When Zr2HfSiO8 in Cmmm is calculated with MACE-MPA-0 (machine-learned potential), the lowest optical-branch frequency at the BZ center (negative for an imaginary mode) is 55.87 cm^-1.
When WSiAs in P4/nmm (on the lattice of NbSiAs) is calculated with PBEsol, the lowest optical-branch frequency at the BZ center (negative for an imaginary mode) is 104.7 cm^-1.
When titanium disilicide in No. 225 is calculated with SevenNet-l3i5 (machine-learned potential), the lowest optical-branch frequency at the BZ center (negative for an imaginary mode) is 264.6 cm^-1.
When scandium niobate in No. 65 (at the lattice parameters of GaNbO4) is calculated with MACE-MPA-0 (machine-learned potential), the lowest optical-branch frequency at the BZ center (negative for an imaginary mode) is -56.28 cm^-1.
We ran PBEsol on natroxalate (NaCO2) (uniaxial [010] strain of +1%) and found that its lowest optical-branch frequency at the BZ center (negative for an imaginary mode) is 56.19 cm^-1, its one-third of the trace of the high-frequency dielectric tensor is 2.357 and its direction-averaged n(0) is 1.535. Experiment gives unstrained NaCO2 (P21/c) a refractive index of 1.592 (at 589 nm, greatest principal value).
When Ga3As2Bi in No. 119 is calculated with PBE, the lowest optical-branch frequency at the BZ center (negative for an imaginary mode) is 40.56 cm^-1.
We ran PET-OMAD-S (machine-learned potential) on InGaSb2N4 in No. 156 and found that its lowest optical-branch frequency at the BZ center (negative for an imaginary mode) is 25.47 cm^-1.
When Al4P2AsSb in No. 25 (uniaxial [100] strain of +1%) is calculated with PBE, the lowest optical-branch frequency at the BZ center (negative for an imaginary mode) is 72.18 cm^-1.
We ran PET-OMAD-S (machine-learned potential) on the silver tin arsenide AgSnAs in No. 131 and found that its lowest optical-branch frequency at the BZ center (negative for an imaginary mode) is -50.39 cm^-1.
We ran r2SCAN on wolframite-type nickel(II) tungstate (uniaxial [100] strain of +2%) (remark: not the ground state) and found that its lowest optical-branch frequency at the BZ center (negative for an imaginary mode) is 95.14 cm^-1.
When the lithium calcium magnesium oxide Li2Ca2Mg2O5 in No. 164 (at the lattice parameters of Li2Sr2Mg2O5) is calculated with PBE, the lowest optical-branch frequency at the BZ center (negative for an imaginary mode) is 97.89 cm^-1 and the one-third of the trace of the high-frequency dielectric tensor is 3.530.
We ran PET-OMat-S (machine-learned potential) on IrNiCu intermetallic in No. 156 and found that its lowest optical-branch frequency at the BZ center (negative for an imaginary mode) is 98.67 cm^-1.